| Crystal | Symmetry | Case | Method | Mean atomic volume [Å³/atom] | expt. |
|---|---|---|---|---|---|
| indium bismuth oxide InBiO2 | R-3m | - | DFT (PBEsol) | 16.7 | - |
| ordered Si0.5Sn0.5 | P63mc | -1% biaxial strain in the (0001) plane | GFN1-xTB (tight binding) | 27.3 | - |
| Nb2Os3Sn2 | R3m | - | MACE-MPA-0 (machine-learned potential) | 17.8 | - |
| In5As4Sb | R3m | - | DFT (r2SCAN) | 29.8 | - |
| Nb-Ga compound Nb5Ga | P2/m | - | DFT (r2SCAN) | 17.5 | - |
| strontium vanadium oxide SrV2O6 | C2/m | - | PET-MAD-S 1.6 (machine-learned potential) | 13.1 | SrV2O6 (Pnma): volume = 12.49 Å³/atom (diffraction) |
| ordered Ge0.5Si5.5C | R3m | -0.8% uniaxial strain along [0001] | r2SCAN+rVV10 | 17.3 | - |
| Ta-W compound TaW | Fd-3m | - | DFT (r2SCAN) | 16.8 | - |